Calculated properties

Compound; Symmetry; Case; Functional; Result; expt.
Sr-åkermanite (strontium magnesium disilicate); #113; Ca_Mg, 1 of 4 replaced; HISS; "calculated width of the largest electronic gap close to E_F 7.151 eV; calculated E_gap (HOMO-LUMO) 7.151 eV"; undoped Sr2MgSi2O7 (P-421m): optical gap = 7.0 eV (roughly, between 10 K and room temperature, from the excitation spectra of Eu²⁺)
NbPtS₂Se₂; #6; ultrathin sheet, 3 layers thick; HSE06+D3(BJ); calculated E_g 0.00 eV; -
Ca₂Ir₂GaSi; #99; neutral Si_Ga, 24-atom host supercell, chemical potentials taken from the elemental phases; SevenNet-l3i5 (machine-learned potential); defect formation enthalpy ΔH_f -0.70 eV; -
Pt₈AgPd₃Ge₄; #8; -; HSE; mean atomic volume 15.3 Å³ per atom; -